First-principles data

Within r²SCAN+D4, BaBi2O4 in R-3m is found to have a hole mass (harmonic mean over directions) of 1.200 m_e. Cu3Te2 in P4mm was studied in AM05, where its density of states within about 0.2 eV of the Fermi level equals 0.385 states/eV per atom. NbGaF6 in P312 (ε_biax = +1.6% in the (0001) plane) was studied in r²SCAN (remark: doubtful: it relaxed to a cell whose proportions differ from the given one's by over 8%), where its lowest optical phonon at the zone centre (negative if imaginary) equals -51.90 cm⁻¹, its mean electronic relative permittivity equals 2.502, its long-wavelength refractive index (mean over directions) equals 1.582 and its birefringence (extraordinary less ordinary index) equals 0.063. Within r²SCAN, Nb3Ni2 in I4/mmm is found to have a formation energy of -0.10 eV/atom. MgGaScSe2Te2 in C2 was studied in r²SCAN, where its mean distance from the Sc site to its 4 nearest neighbours equals 2.683 Å. When CoFe (Pm-3m) is measured, the volume is 11.66 Å³/atom (diffraction). B2 CoFe in Pm-3m was studied in PET-OMat-S (machine-learned potential), where its volume equals 11.5 Å³/atom. Within rev-vdW-DF2, AlBN2 in Pc (+1% uniaxial strain parallel to [001]) is found to have a theoretical smallest direct gap of 3.171 eV. Zn5S4Te in R3m was studied in HSE06, where its theoretical smallest direct gap equals 1.146 eV. Pd2LiSn in Fm-3m was studied in MACE-MPA-0 (machine-learned potential), where its formation energy equals -0.66 eV/atom. Within HSE06, BaSr3O4 in Pm-3m is found to have a theoretical band gap of 3.94 eV. When unstrained Ti0.75Zr0.25 (alloy, α (hcp), P63/mmc) is measured, the band gap is 0 eV (a metal, no gap). Within HSE06, Ti3Zr in Cmmm (on the lattice of Sc3Zr) is found to have a theoretical band gap of 0.00 eV. Experiment gives unstrained LiNi2P2 (I4/mmm) a volume of 13.04 Å³/atom (diffraction). LiNi2P2 in I4/mmm (ε_biax = +3% in the (001) plane) was studied in PBEsol, where its volume equals 13.1 Å³/atom. WVC2 in P31m was studied in r²SCAN+SOC, where its volume equals 10.5 Å³/atom. Within PBEsol, BeAgVO4 in I-4 is found to have a volume of 12.7 Å³/atom. In the lab, FeAl (Pm-3m) shows a volume of 12.32 Å³/atom (diffraction). Within r²SCAN, FeAl (iron monoaluminide) in Pm-3m is found to have a volume of 11.6 Å³/atom. SrZn3S4 in P4/mmm was studied in LDA, where its theoretical band gap equals 0.00 eV. TiVC in P4/nmm (on the lattice of TiVN) was studied in PBEsol, where its density of states within about 0.2 eV of the Fermi level equals 0.749 states/eV per atom, its Drude plasma energy (mean over directions) equals 4.556 eV, its Drude plasma energy (in the basal plane) equals 4.793 eV, its Drude plasma energy (along c) equals 4.041 eV, its resistivity times mean free path, ρλ (mean over directions) equals 8.184 10⁻¹⁶ Ω m² and its resistivity times mean free path, ρλ (in the basal plane) equals 7.392 10⁻¹⁶ Ω m². Rb2Pt in Fm-3m was studied in HSE06, where its theoretical smallest direct gap equals 2.365 eV. CV2 in P-3m1 (+3% [0001] uniaxial strain, lateral dimensions fixed) was studied in r²SCAN, where its density of states within about 0.2 eV of the Fermi level equals 0.394 states/eV per atom, its mean Fermi velocity equals 2.304 10⁵ m/s, its energy relative to the unstrained cell equals 13.52 meV/atom and its uniaxial stress, positive in tension equals 12.99 GPa. Sn2OFBr in Cmme (applied [010]–[001] shear of +3.6%) was studied in LDA, where its theoretical smallest direct gap equals 1.677 eV. InAl4PAs4 in R3m (+0.75% uniaxial strain parallel to [0001]) was studied in PBEsol, where its theoretical smallest direct gap equals 0.979 eV. BaLaZr2O5 in P4/mmm was studied in MACE-MPA-0 (machine-learned potential), where its lowest optical phonon at the zone centre (negative if imaginary) equals 53.73 cm⁻¹. As measured, unstrained MgSe (zinc blende, F-43m) has a band gap of 4.05 eV (300 K). Within HSE06, zinc blende magnesium selenide (ε_biax = -0.8% in the (001) plane) is found to have a theoretical smallest direct gap of 3.652 eV. Within LDA, B7P2As3Sb2 in R3m is found to have a theoretical band gap of 0.37 eV.